Computed values

* TaS2H in R3m, no. 160: DFT (LDA) atomic volume 14.3 Å³ per atom
* Mn3Mo in Immm, no. 71: SevenNet-0 (machine-learned potential) (remark: doubtful: it relaxed to a cell whose proportions differ from the given one's by over 8%; without LO-TO splitting) highest optical phonon frequency at Γ 265 cm⁻¹
* ZnO in F-43m, +4.5% uniaxial strain along [001]: DFT (r2SCAN) atomic volume 11.9 Å³ per atom [experiment: unstrained ZnO (P63mc): volume 11.90 Å³/atom (293 K, diffraction)]
* SbSeCl in C2/m, no. 12, (100) biaxial strain, ε = +3%: r²SCAN+rVV10 atomic volume 28.4 Å³ per atom
* Sc2GeTe in P6_3/mmc, no. 194, ε = +3.6% along [11-20], all other strain components zero: DFT (r2SCAN) electronic DOS in a window of about ±0.2 eV centered on the Fermi energy 0.151 states/eV per atom, ΔE vs. the undeformed cell 11.34 meV per atom, uniaxial stress (tension positive) 4.206 GPa
* WMoSiGe3 in Cm, no. 8, uniaxial [100] strain of -1%: DFT (r2SCAN) longest Ge–neighbour distance in the first coordination sphere 2.739 angstrom, mean lateral strain ε_lat 0.179 %
* LiCa2PSe in P4/mmm, no. 123, (001) biaxial strain, ε = -4.5%: GW (G0W0 from r²SCAN) calculated direct band gap 2.623 eV
* Ba2AgO2F in R-3m, no. 166: DFT-PBEsol ε_s 11.8
* Cs2NaRhCl6 in P-3m1, no. 164: DFT-PBEsol K_0 9 GPa
* Sn3STe2 in Cm: hybrid DFT (HSE06) calculated E_g 0.44 eV
* Ti4RhAg in P4/mmm, no. 123: MACE-MPA-0 (machine-learned potential) Hill-averaged shear modulus G_H 56.75 GPa, Hill Young's modulus E_H 150.2 GPa, elastic stiffness constant C11 230.5 GPa, elastic stiffness constant C12 95.18 GPa, elastic stiffness constant C13 120.2 GPa, elastic stiffness constant C33 156.3 GPa
* HgCN2 in P21/c, +3% biaxial strain in the (010) plane, other dimensions held: r²SCAN+rVV10 mean nearest-neighbor separation 1.434 angstrom, minimum distance from C to its nearest neighbors 1.185 angstrom, longest C–neighbour distance in the first coordination sphere 1.288 angstrom